Simulation summary

DFT (PBE) gives Hf3TiN4 (Pm-3m) (+3% biaxial strain in the (001) plane) a density of states within about 0.2 eV of the Fermi level of 0.416 states/eV per atom, an energy relative to the unstrained cell of 33.40 meV/atom and a mean in-plane stress, positive in tension of 15.35 GPa. DFT (PBEsol) predicts that tetragonal Ba₂SnPbO₆ (No. 123) (at 4 GPa) (remark: doubtful) has a density of states within about 0.2 eV of the Fermi level of 0.031 states/eV per atom. DFT (PBEsol) predicts that monoclinic Hf₂ZrTiO₈ (No. 6) has a shortest distance from Hf to its first shell of neighbours of 2.040 Å and a longest distance from Hf to its first shell of neighbours of 2.295 Å. DFT (PBEsol) predicts that Mg2Al5 (I4/mmm) (+1.2% uniaxial strain along [110]) has a volume of 17.8 Å³ per atom. PBE+U predicts that orthorhombic TmCrSi₂O₇ (No. 67) has an energy of formation of -3.16 eV per atom. r2SCAN meta-GGA gives rhombohedral Cd₂TiSnO₆ (No. 146) (-0.8% biaxial strain in the (0001) plane) a calculated band gap of 2.83 eV. PET-OMat-S (machine-learned potential) predicts that α-germanium telluride (+1.5% biaxial strain in the (0001) plane) has a lowest optical phonon at the zone centre (negative if imaginary) of 85.65 cm⁻¹. PBE+D3(BJ) gives rhombohedral PtNiTe₂ (No. 160) a density of states within about 0.2 eV of the Fermi level of 0.515 states/eV per atom and a mean Fermi velocity of 7.065 10⁵ m/s. rev-vdW-DF2 gives trigonal PbSi₂C₂Sn (No. 156) (-1.5% biaxial strain in the (0001) plane) a density of states within about 0.2 eV of the Fermi level of 0.278 states/eV per atom, an energy relative to the unstrained cell of 8.531 meV/atom and a mean in-plane stress, positive in tension of -5.556 GPa. MS2 predicts that orthorhombic NbWO₄ (No. 65) (at 2 GPa) has a density of states within about 0.2 eV of the Fermi level of 0.487 states/eV per atom. DFT (PBE) predicts that rhombohedral ordered Ge₀.₂Si₀.₈ (No. 166) (+1.5% uniaxial strain along [1-100]) has a lattice constant c of 47.66 Å, a density of 2.897 g/cm³, a mean distance to the nearest neighbour of 2.375 Å, a shortest distance from Ge to its first shell of neighbours of 2.405 Å, a longest distance from Ge to its first shell of neighbours of 2.486 Å and a mean transverse strain of -0.289 %. As measured, unstrained Zr0.5Ti0.5O2 (alloy, Pbcn) has a band gap of 3.65 eV (diffuse reflectance at room temperature). DFT (PBE) gives orthorhombic ordered Zr₀.₅Ti₀.₅O₂ (No. 65) (+1.5% shear strain between [100] and [001]) a calculated smallest direct gap of 2.228 eV. Experimentally, InCrO3 (Pnma) has an ordered moment of 2.5 μB (for Cr, at 1.5 K, by neutron diffraction, on a polycrystal). vdW-DF2 predicts that rhombohedral InCrO₃ (No. 161) (+1% biaxial strain in the (10-10) plane) has a largest spin moment on one atom of 2.817 μB. DFT (PBE) predicts that tetragonal Pb₆S₃Se₂Te (No. 123) has a lattice constant a of 4.395 Å, a lattice constant c of 18.36 Å, a density of 7.611 g/cm³ and a mean distance to the nearest neighbour of 3.033 Å. DFT (PBEsol) gives cubic Rb₄GeS₄ (No. 215) (-3% biaxial strain in the (001) plane) a calculated smallest direct gap of 2.348 eV. Experiment gives WSe2 (2H (Bernal-stacked) bilayer, P63/mmc) a hole mass of 0.38 m_e (few layers, 2 layers, scanning SET compressibility). DFT-LDA predicts that 2H-tungsten diselenide (No. 194) (-1% biaxial strain in the (0001) plane) has a hole mass (harmonic mean over directions) of 0.723 m_e. In experiments on HfN (Fm-3m), the shear modulus is 202 GPa (cubic), the Young's modulus is 464 GPa (NaCl type), the C11 is 679 GPa (rock salt) and the C12 is 119 GPa (295 K, neutron scattering). DFT (PBEsol) gives δ-hafnium nitride a density of states within about 0.2 eV of the Fermi level of 0.298 states/eV per atom, a mean Fermi velocity of 11.06 10⁵ m/s, a shear modulus (Hill average) of 172.6 GPa, a Young's modulus (Hill average) of 433.0 GPa, an elastic constant C11 of 656.1 GPa and an elastic constant C12 of 112.3 GPa. PBE+D3(BJ) predicts that CdI2-type platinum diselenide (-3% biaxial strain in the (0001) plane) has a strain normal to the (0001) plane of 4.710 %. DFT (PBEsol) gives InGaAl2O6 (R3) a shear modulus (Hill average) of 108.9 GPa, a Young's modulus (Hill average) of 277.7 GPa, an elastic constant C11 of 395.0 GPa, an elastic constant C12 of 162.7 GPa and an elastic constant C13 of 109.4 GPa. DFT (PBE) predicts that tetragonal Mg₂HfZrO₆ (No. 87) (remark: doubtful: it includes the strain energy of another functional's geometry) has an energy of formation of -2.80 eV per atom. PET-OMat-S (machine-learned potential) gives monoclinic ordered Sn₀.₂₅Ge₀.₇₅ (No. 12) a volume of 26.9 Å³ per atom. Experiment gives CoFe (Pm-3m) a volume of 11.66 Å³/atom (diffraction). PET-OMat-S (machine-learned potential) gives rhombohedral CoFe (No. 166) a volume of 11.3 Å³ per atom. r2SCAN meta-GGA gives rhombohedral RbFeP₃O₉ (No. 146) a net moment of 0.29 μB per atom. PBEsol+U gives Mg2ZnO3 (P-3m1) (-1% biaxial strain in the (0001) plane) a calculated smallest direct gap of 3.766 eV. DFT (PBE) gives AlGaP2 (P3m1) a shear modulus (Hill average) of 47.93 GPa, a Young's modulus (Hill average) of 119.8 GPa, an elastic constant C11 of 149.9 GPa, an elastic constant C12 of 51.34 GPa and an elastic constant C13 of 35.54 GPa. In experiments on ZnSe (P63mc), the volume is 22.39 Å³/atom (diffraction). DFT (PBEsol) predicts that 2H-zinc selenide has a volume of 22.5 Å³ per atom. DFT-LDA gives rhombohedral Li₈IrO₆ (No. 148) (at 2.5 GPa) a net moment of 0.07 μB per atom. DFT (PBEsol) predicts that trigonal GaAl₂P₂As (No. 156) (remark: without LO-TO splitting) has a top optical phonon of 438 cm⁻¹. DFT (PBE) predicts that orthorhombic PdPBr (No. 19) has a volume of 21.8 Å³ per atom. rVV10 gives trigonal ordered Ge₁.₅Si₀.₅C (No. 156) (at 1 GPa) a lattice constant a of 3.136 Å, a lattice constant c of 11.13 Å, a density of 4.731 g/cm³, a mean distance to the nearest neighbour of 2.041 Å, a shortest distance from Ge to its first shell of neighbours of 1.941 Å and a longest distance from Ge to its first shell of neighbours of 2.523 Å. RPBE predicts that a two-dimensional (2D) nanosheet of tin monoxide has a lowest optical phonon at the zone centre (negative if imaginary) of 98.72 cm⁻¹. DFT (PBE) gives rhombohedral SrSnS₃ (No. 160) (at 2 GPa) a volume of 23.7 Å³ per atom.